Simulation summary

Within DFT (PBEsol), VLiCs₂S₄ in Fddd (uniaxial strain ε = +1.2% along [010]) is found to have a harmonic average of the effective mass of holes over crystal directions of 2.105 m₀, an energy relative to the unstrained structure of 0.174 meV atom⁻¹ and a uniaxial tensile stress (negative in compression) of 0.195 GPa.
Hf₂LaNaO₆ in Amm2 was studied in DFT (PBEsol), where its harmonic average of the effective mass of holes over crystal directions equals 1.425 m₀.
Within WC, ordered In₀.₅GaAl₀.₅O₃ in R3 (remark: doubtful) is found to have a harmonic average of the effective mass of holes over crystal directions of 1.630 m₀.
PbGa2O4 in Cc (+0.75% biaxial strain in the (001) plane) was studied in GLLB-SC (remark: doubtful), where its harmonic average of the effective mass of holes over crystal directions equals 2.498 m₀.
GaScYN₃ in P3m1 was studied in DFT (PBE), where its harmonic average of the effective mass of holes over crystal directions equals 0.628 m₀, its polycrystalline shear modulus in the Voigt-Reuss-Hill approximation equals 64.58 GPa, its Hill-averaged Young's modulus equals 172.9 GPa, its elastic constant C11 equals 321.2 GPa and its elastic constant C12 equals 130.1 GPa.
Within DFT (PBEsol), Sr₃O₂Se in P3̄m1 is found to have a harmonic average of the effective mass of holes over crystal directions of 0.583 m₀, a polycrystalline shear modulus in the Voigt-Reuss-Hill approximation of 42.37 GPa, a Hill-averaged Young's modulus of 105.8 GPa, an elastic constant C11 of 119.3 GPa and an elastic constant C12 of 47.01 GPa.
TiHfPb₃O₇ in I4mm was studied in r2SCAN meta-GGA, where its harmonic average of the effective mass of holes over crystal directions equals 0.677 m₀.
altaite (PbTe) was studied in DFT (PBE), where its harmonic average of the effective mass of holes over crystal directions equals 0.127 m₀. Experimentally, it has a hole mass of 0.3 m_e (1e+20 carriers per cm³, 298 K, p-type, optical free-carrier effective mass, infrared reflectivity dispersion analysis).
Within r2SCAN+D3(BJ), delta-GaSe (uniaxial strain ε = +1% along [112̄0]) is found to have a harmonic average of the effective mass of holes over crystal directions of 0.303 m₀, an energy relative to the unstrained structure of 0.669 meV atom⁻¹ and a uniaxial tensile stress (negative in compression) of 0.930 GPa. When GaSe (P63mc) is measured, the hole mass is 1.17 m_e (film, 3 layers, in the basal plane, room-temperature ARPES).
rocksalt PbSe (pressurized to 1 GPa) was studied in DFT (PBEsol) (remark: doubtful: the gap is so narrow that the bands may be inverted), where its harmonic average of the effective mass of holes over crystal directions equals 0.092 m₀. Measurements on PbSe (halite, Fm-3m) at ambient pressure find a hole mass of 0.34 m_e.
V₄BiLiO₁₂ in P1̄ (pressurized to 7.5 GPa) was studied in LAK, where its harmonic average of the effective mass of holes over crystal directions equals 0.887 m₀.
Zr₂Y₂O₇ in Fd3̄m (-2.4% equibiaxial strain in (001), other strain components zero) was studied in DFT (PBEsol) (remark: doubtful), where its harmonic average of the effective mass of holes over crystal directions equals 0.816 m₀.
Within r2SCAN meta-GGA, VInO₄ in I4₁/a (remark: doubtful) is found to have a harmonic average of the effective mass of holes over crystal directions of 1.905 m₀.
cubic SnCaO₃ (pressurized to 1.5 GPa) was studied in DFT (PBEsol) (remark: doubtful), where its harmonic average of the effective mass of holes over crystal directions equals 0.991 m₀.
GaAlIn₄Se₃S₃ in Cm was studied in r2SCAN meta-GGA, where its harmonic average of the effective mass of holes over crystal directions equals 0.429 m₀.
H₂SeO₄ in P2₁2₁2₁ was studied in rev-vdW-DF2 (remark: doubtful), where its harmonic average of the effective mass of holes over crystal directions equals 4.926 m₀.